Calculated properties

Q: What does r2SCAN give for SrGa2Al (Pnma)?
A: The shear modulus G is 42.6 GPa, the elastic modulus is 102 GPa, the Poisson's ratio is 0.20, the calculated density is 4.63 g/cm3, the bulk modulus is 55.9 GPa and the universal anisotropy factor AU is 0.23.

Task: estimate the r2SCAN result for the Sc-Mg-Ag compound Sc6Mg5Ag (Cmmm).
Answer: shear modulus G 33.9 GPa, elastic modulus 84.5 GPa, Poisson's ratio 0.25, calculated density 3.06 g/cm3, bulk modulus 55.7 GPa and universal anisotropy factor AU 2.4

Task: estimate the r2SCAN+U result for Zn2TaMoO6 (P21/m).
Answer: shear modulus G 84.2 GPa, elastic modulus 221 GPa, Poisson's ratio 0.31, calculated density 7.65 g/cm3, bulk modulus 198 GPa and universal anisotropy factor AU 0.42

Q: What does r2SCAN give for the Hf-Zn-Ga compound HfZnGa (P-6m2)?
A: The shear modulus G is 85.8 GPa, the elastic modulus is 211 GPa, the Poisson's ratio is 0.23, the calculated density is 10.5 g/cm3, the bulk modulus is 128 GPa and the universal anisotropy factor AU is 0.31.

Q: What does r2SCAN give for the Co-Zn compound Co3Zn2 (R-3m)?
A: The shear modulus G is 68.1 GPa, the elastic modulus is 179 GPa, the Poisson's ratio is 0.32, the calculated density is 8.70 g/cm3, the bulk modulus is 162 GPa and the universal anisotropy factor AU is 2.2.

Task: estimate the r2SCAN result for Ga11NO15 (P1).
Answer: shear modulus G 89.9 GPa, elastic modulus 234 GPa, Poisson's ratio 0.30, calculated density 6.07 g/cm3, bulk modulus 197 GPa and universal anisotropy factor AU 0.88

Task: estimate the r2SCAN+rVV10 result for Ba3InO (barium indium oxide) (Pm-3m).
Answer: shear modulus G 17.4 GPa, elastic modulus 45.1 GPa, Poisson's ratio 0.29, calculated density 5.49 g/cm3, bulk modulus 36.2 GPa and universal anisotropy factor AU 0.38

Task: estimate the r2SCAN result for the Pd-Cu-Zn compound Pd6Cu5Zn (Cmmm).
Answer: shear modulus G 56.1 GPa, elastic modulus 152 GPa, Poisson's ratio 0.35, calculated density 10.6 g/cm3, bulk modulus 172 GPa and universal anisotropy factor AU 3.4

Experimentally, In2S3 (I41/amd) has a bulk modulus of 63 GPa (powder, high-pressure X-ray diffraction). Experimentally, In2S3 (β, I41/amd) has a density of 4.63 g/cm³ (300 K).
Q: What does r2SCAN+rVV10 give for In2S3 (indium sulfide) (I4_1md)?
A: The shear modulus G is 11.8 GPa, the elastic modulus is 29.9 GPa, the Poisson's ratio is 0.27, the calculated density is 3.63 g/cm3, the bulk modulus is 21.3 GPa and the universal anisotropy factor AU is 1.8.

Task: estimate the r2SCAN result for the Hf-Zr-Nb-Zn compound HfZr2NbZn8 (R3m).
Answer: shear modulus G 78.7 GPa, elastic modulus 195 GPa, Poisson's ratio 0.24, calculated density 8.46 g/cm3, bulk modulus 125 GPa and universal anisotropy factor AU 0.00

Task: estimate the r2SCAN+rVV10 result for Bi4S3Se3 (Pmc2_1).
Answer: shear modulus G 16.9 GPa, elastic modulus 43.9 GPa, Poisson's ratio 0.30, calculated density 7.30 g/cm3, bulk modulus 33.5 GPa and universal anisotropy factor AU 2.7

Q: What does r2SCAN give for NS5Y6 (C2/m)?
A: The shear modulus G is 62.7 GPa, the elastic modulus is 156 GPa, the Poisson's ratio is 0.24, the calculated density is 4.88 g/cm3, the bulk modulus is 101 GPa and the universal anisotropy factor AU is 0.87.